Calculated properties

When KBF4 in Ia-3d is calculated with r2SCAN meta-GGA, the calculated band gap is 8.2 eV. When LiRuAlSi in No. 216 is calculated with HSE06 hybrid DFT, the calculated band gap is 0.0 eV. We ran HSE06 hybrid DFT on CsGaS2-mC16 in C2/c and found that its calculated band gap is 4.3 eV. We ran HSE06 hybrid DFT on RbSr2Th2Ti4VO16 in No. 14 and found that its calculated band gap is 1.4 eV. We ran r2SCAN meta-GGA on Ni2AuHg2ZnGa in No. 107 and found that its calculated band gap is 0.0 eV. When TaSeS in No. 5 is calculated with r²SCAN+rVV10, the calculated band gap is 0.0 eV. In the lab, TaSeS (1T, P-3m1) shows a band gap of 0 eV (a metal, no gap). When Tl2CaTe2 in R-3m is calculated with optB86b-vdW, the calculated band gap is 0.7 eV. When CoIr2 in No. 166 is calculated with r2SCAN meta-GGA, the calculated band gap is 0.0 eV. We ran r2SCAN meta-GGA on K2TiO3 in Cmcm and found that its calculated band gap is 4.0 eV. We ran HSE06 hybrid DFT on InGaS3 in No. 58 and found that its calculated band gap is 2.7 eV. Experimentally, InGaS3 (P61) has a band gap of 2.73 eV (imaging spectroscopic ellipsometry). We ran r²SCAN+rVV10 on KZnP in P63/mmc and found that its calculated band gap is 1.4 eV. When SiSF2 in Amm2 is calculated with evGW0, the calculated band gap is 7.8 eV. When gallium(III) chloride in No. 14 is calculated with optB86b-vdW, the calculated band gap is 3.8 eV. We ran HSE06 hybrid DFT on BaGa4O7 in P63/m and found that its calculated band gap is 4.9 eV. When zinc tin nitride in No. 115 is calculated with DD-RSH-CAM with spin-orbit coupling, the calculated band gap is 1.1 eV. When V2W3O12 in No. 60 is calculated with HSE06 hybrid DFT, the calculated band gap is 2.5 eV.